Calculated properties

[r2SCAN meta-GGA] ScSr2SbO6 [I4/m]: average volume per atom = 13.0 Å^3/atom
[HSE06 hybrid DFT] SnHgSe [Cmme], at 3 GPa: average volume per atom = 25.4 Å^3/atom
[DFT-LDA] Sr2NaKBr6 [R3]: average volume per atom = 33.4 Å^3/atom
[DFT-LDA] BiTeI [P3m1]: average volume per atom = 36.1 Å^3/atom
[PET-OMat-S (machine-learned potential)] gadolinium nickelate [R-3c]: average volume per atom = 11.0 Å^3/atom
[DFT-LDA] GaPdRuTi [I-4m2]: average volume per atom = 13.8 Å^3/atom
[r2SCAN meta-GGA] Al8CoNb2 [P4/mmm]: average volume per atom = 15.4 Å^3/atom
[DFT-LDA] MgYCu2 [Fm-3m]: average volume per atom = 17.0 Å^3/atom
[r2SCAN meta-GGA] MgCdCl2 [C2/m] (remark: doubtful: it relaxed to a cell whose proportions differ from the given one's by over 8%): average volume per atom = 27.2 Å^3/atom
[rev-vdW-DF2] MoSeTe [R3m], +3% biaxial strain in the (0001) plane: average volume per atom = 23.8 Å^3/atom
[HSE06 hybrid DFT] LaPd2In [R-3m]: average volume per atom = 22.4 Å^3/atom; vs expt.: LaPd2In (P63/mmc): volume 21.84 Å³/atom (293 K, diffraction)
[PET-OMAD-S (machine-learned potential)] ZnPt2ScLa [I-4m2], +3% biaxial strain in the (001) plane: average volume per atom = 20.9 Å^3/atom